DFT results

formula & space group & case & method & volume [Å³/atom] & measured \\
\hline
ruthenium & - & +0.75% (10$\bar{1}$0) biaxial strain & GFN1-xTB (tight binding) & 14.2 & unstrained Ru (P63/mmc): volume 13.55 Å³/atom (diffraction) \\
AsBiGa$_{3}$P & Imm2, orthorhombic & - & LDA & 23.8 & - \\
HfZrMo4N6 & R3 & +1.6% biaxial strain in the (0001) plane & PET-OMat-S (machine-learned potential) & 11.0 & - \\
AlIn$_{2}$N$_{3}$ & P3m1, trigonal & - & PET-OMAD-S (machine-learned potential) & 13.8 & - \\
antimony telluride & R$\bar{3}$m, rhombohedral & under an applied pressure of 8 GPa & PET-OMAD-S+D3(BJ) (machine-learned potential) & 26.1 & Sb2Te3 (R-3m) at ambient pressure: volume 31.97 Å³/atom (302 K, diffraction) \\
Ba$_{2}$LaO$_{6}$Ta & R$\bar{3}$, rhombohedral & +2% (0001) biaxial strain & GGA-PBEsol & 16.3 & - \\
Na6S5O & P3 & - & MACE-MPA-0 (machine-learned potential) & 22.7 & - \\
gallium antimonide & - & - & LDA & 27.8 & - \\
B$_{3}$P$_{4}$Sb & R3m, rhombohedral & under an applied pressure of 3 GPa & PET-OMat-S (machine-learned potential) & 14.4 & - \\
ordered MgGe$_{0.5}$Sn$_{0.5}$N$_{2}$ & Pc, monoclinic & +1% (001) biaxial strain & GGA-PBE & 13.4 & - \\
MgCdFeF6 & C2/c & - & PBE+U & 13.3 & - \\
BiGaINa & P6$_{3}$mc, hexagonal & - & GGA-PBE & 45.2 & - \\
B$_{6}$Mg$_{2}$W & P6/mmm, hexagonal & +1% (0001) biaxial strain & GGA-PBEsol & 9.3 & - \\
tetragonal chromium monoboride & - & - & CHGNet 0.3.0 (machine-learned potential) & 8.3 & CrB (Cmcm): volume 8.55 Å³/atom (diffraction) \\
Al$_{3}$FeLa$_{4}$O$_{12}$ & Im$\bar{3}$m, cubic & -1.2% (001) biaxial strain & r²SCAN & 10.8 & - \\
8H-zinc sulfide & - & -0.75% axial strain in the [0001] direction & GGA-PBE & 20.0 & unstrained ZnS (8-layer polytype, P63mc): volume 19.71 Å³/atom (diffraction) \\
AsGa$_{3}$N$_{2}$PSb & Cm, monoclinic & - & r²SCAN & 17.5 & - \\
AgAlOSe & Pmm2 & at 0.5 GPa & PBE+D3(BJ) & 23.3 & - \\
CdCuF$_{6}$Fe & P$\bar{3}$1c, trigonal & - & PBE+U & 13.7 & - \\
LaDyFe$_2$O$_6$ & Pmc2$_1$, no. 26 & - & PBE+U & 12.0 & - \\
CoFe$_{2}$Ni$_{4}$Pt & Pmm2, orthorhombic & +4.5% axial strain in the [010] direction & EAM (force field) & 11.5 & - \\
AgAuZn$_{2}$ & Fm$\bar{3}$m, cubic & - & GGA-PBEsol & 15.2 & volume 15.60 Å³/atom (diffraction) \\
Ga$_{5}$InN$_{6}$ & R3, rhombohedral & +1.6% (11$\bar{2}$0) biaxial strain & GFN1-xTB (tight binding) & 13.8 & - \\
FHPb & F$\bar{4}$3m, cubic & - & LAK & 17.3 & - \\
Li$_{2}$O$_{6}$SbTa & R3, rhombohedral & - & LDA & 10.2 & - \\
cubic lanthanum titanium trioxide & - & under an applied pressure of 3 GPa & MACE-MPA-0 (machine-learned potential) & 12.2 & LaTiO3 (Pm-3m) at ambient pressure: volume 12.05 Å³/atom (diffraction) \\
alpha-titanium aluminum carbide 312 & - & -1.5% axial strain in the [0001] direction & PET-MAD-S 1.6 (machine-learned potential) & 12.6 & - \\
CNZr$_{2}$ & R$\bar{3}$m, rhombohedral & - & LDA & 12.1 & - \\
MnNi$_{4}$ & I4/mmm, tetragonal & - & MEAM (force field) & 11.2 & - \\
ordered Ga$_{0.75}$Al$_{0.25}$P & P3m1, trigonal & - & GFN1-xTB (tight binding) & 22.2 & - \\
Ta5NbN6 & Cm & - & r²SCAN & 11.4 & - \\
beta-strontium disilicide & I4$_{1}$/amd, tetragonal & +0.75% (001) biaxial strain & GGA-PBE & 23.3 & unstrained SrSi2 (I41/amd): volume 22.63 Å³/atom (diffraction) \\